DFT results

We ran GW (G0W0@r²SCAN) on Pb7SSe4Te2 [I4mm] and found that its calculated maximum gap around the Fermi energy is 0.738 eV and its calculated gap between the highest occupied and lowest unoccupied levels is 0.738 eV. When U3O8 [Cmcm] is calculated with PBEsol0 (remark: doubtful), the calculated maximum gap around the Fermi energy is 2.934 eV. As measured, U3O8 (Amm2) has a band gap of 1.89 eV (film, UV-vis spectroscopy).